ZrZn3 in P63/mmc by GGA-PBEsol => volume 15.7 Å³ per atom
Co2Si-type GeSr2 by MACE-MPA-0+D3(BJ) (machine-learned potential) => volume 32.1 Å³ per atom [experimental value: volume 33.67 Å³/atom (diffraction)]
C3GeSnZr3 in R3m by PET-MAD-S 1.6 (machine-learned potential) => volume 17.6 Å³ per atom
RuSn2 in I4/mcm by PET-OMat-S (machine-learned potential) => volume 20.1 Å³ per atom [experimental value: volume 19.37 Å³/atom (diffraction)]